crystal & symmetry & system & method & remark & result & experiment \\
\hline
monoclinic OsSbTe & P2$_1$/c & Ru dopant on an Os site, on 1 of 16 sublattice sites & PBEsol & - & substitution energy E$_{sub}$ -0.73 eV & - \\
orthorhombic ordered Sn$_{0.25}$Ge$_{0.75}$ & Cmcm & (001)-oriented surface, 4.2 Å slab, dangling bonds saturated with H & r2SCAN+SOC & - & theoretical minimum vertical band gap 2.240 eV & - \\
Mo3Te4 & R-3 & P substituting for Te (3-fold site), 1 in 16 & PBEsol & - & substitution energy E$_{sub}$ 0.79 eV & - \\
tetragonal BaRhPdSb$_2$ & P4/nmm & (100)-oriented surface, film thickness 7.0 Å & r2SCAN+D3(BJ)+SOC & doubtful: it includes the strain energy of another functional's geometry & surface energy γ 1.00 J/m² & - \\
orthorhombic Lu$_2$ScHfN$_4$ & Cmmm & - & r²SCAN & - & atomic volume 12.4 Å3/atom & - \\
LaPdPb & P31m & In substituting for Pb, 1 in 9 & HSE06 & doubtful: it includes the strain energy of another functional's geometry & substitution energy E$_{sub}$ -0.13 eV & - \\
triclinic ordered Cu$_2$SiTe$_{0.5}$Se$_{2.5}$ & P1 & - & HSE06 & - & atomic volume 21.9 Å3/atom & - \\
cubic PbCl$_3$ & Fm$\bar{3}$m & - & HSE06 & - & theoretical density 3.354 g cm⁻³; mean NN distance 2.576 Å; cell parameter a 10.75 Å; average nearest-neighbor distance for chlorine atoms 2.539 Å & - \\
K2UO4 & I4/mmm & neutral U vacancy, 35-atom cell, from the pure elements & r²SCAN & - & formation enthalpy 21.51 eV & - \\
trigonal Y$_3$PTe$_2$ & P$\bar{3}$m1 & (10$\bar{1}$0)-oriented surface, film thickness 10.7 Å & PET-OMat-S (machine-learned potential) & - & surface energy γ 0.87 J/m² & - \\
tetragonal BeZnSn$_2$As$_4$ & I$\bar{4}$ & (100)-oriented surface, film thickness 5.7 Å & HISS+SOC & - & ionization potential (IP) 5.04 eV & - \\
Fe2Co3Pt5 & P4/mmm & (110) surface, 5.7 Å film & PBEsol & - & net spin moment 1.44 Bohr magnetons per atom & - \\
SrTiF6 & Fm-3m & (001) surface, 12.8 Å film & HSE06 & - & theoretical band gap 6.86 eV & - \\
K3RbAl4As4O2 & P1 & - & r²SCAN & - & E$_{mix}$ (ref. Rb$_2$Al$_2$As$_2$O and K$_2$Al$_2$As$_2$O, both C2/m) 2.461 meV atom⁻¹ & - \\
monoclinic CrFeCo$_2$ & C2/m & - & PET-OMat-S (machine-learned potential) & - & isotropic shear modulus μ (Hill approximation) 111.8 GPa; Hill Young's modulus E$_H$ 208.5 GPa; maximum zone-centre vibrational frequency of the computational cell 290.3 cm-1; E$_{mix}$ (ref. CrCo and FeCo, both Pmma) -9.269 meV atom⁻¹; polycrystalline Poisson's ratio ν (Hill average) -0.068; longitudinal sound speed in the polycrystalline material 4.956 km s⁻¹ & - \\
monoclinic ordered PtS$_{0.5}$Se$_{1.5}$ & Pm & two-dimensional (2D) nanosheet, 1-layer-thick film & rVV10 & - & cleaving energy 0.50 J/m² & - \\
monoclinic YSc$_2$Te$_4$ & C2/m & - & SevenNet-l3i5 (machine-learned potential) & - & isotropic shear modulus μ (Hill approximation) 19.77 GPa; Hill Young's modulus E$_H$ 51.16 GPa; polycrystalline Poisson's ratio ν (Hill average) 0.294; longitudinal sound speed in the polycrystalline material 3.588 km s⁻¹; transverse sound velocity v$_t$ of the polycrystalline aggregate 1.938 km s⁻¹; elastic Debye temperature θ$_D$ 204.9 K & - \\
monoclinic Pt$_2$GeSi$_2$ & P2$_1$/m & (010)-oriented surface, film thickness 5.4 Å & HSE06 & - & vacuum work function 4.64 eV & - \\
Ge2Si3 & I-4m2 & - & HSE06 & - & theoretical largest gap near E$_F$ 1.015 eV; theoretical energy gap between occupied and unoccupied states 1.015 eV & - \\
orthorhombic CuSiO$_3$ & Pmma & C dopant on an O site (2-fold site), on 1 of 24 sublattice sites & HSE06+D3(BJ) & not the ground state; doubtful: the run may have ended in a false, metastable or unconverged electronic or spin state & theoretical largest gap near E$_F$ 1.536 eV; theoretical energy gap between occupied and unoccupied states 1.165 eV; total spin magnetic moment of the cell 8 Bohr magnetons; largest single-site spin moment (m$_{max}$) 0.753 Bohr magnetons & undoped CuSiO3 (dehydrated dioptase, R-3): band gap = 3.52 eV (powder, 300 K, UV-VIS reflectance) \\
monoclinic Pd$_8$SbP$_2$ & C2/m & (100)-oriented surface, film thickness 10.6 Å & LDA & - & theoretical band gap 0.00 eV & - \\
La2Zn4Al3Si & C222 & Au substituting for Zn (site 2 of 3), 1 in 12 & PBEsol & - & density of states N(E) averaged over approximately E$_F$ ± 0.4 eV 0.302 states/eV per atom & - \\
hexagonal Sc$_3$C$_2$Sb & P6$_3$/mmc & neutral C-site vacancy, 36-atom simulation cell & r²SCAN & - & density of states N(E) averaged over approximately E$_F$ ± 0.4 eV 0.357 states/eV per atom & - \\
trigonal HfZr$_2$SnSe$_8$ & P$\bar{3}$m1 & Nb dopant on a Hf site, on 1 of 4 sublattice sites & rVV10 & doubtful & substitution energy E$_{sub}$ 1.89 eV & - \\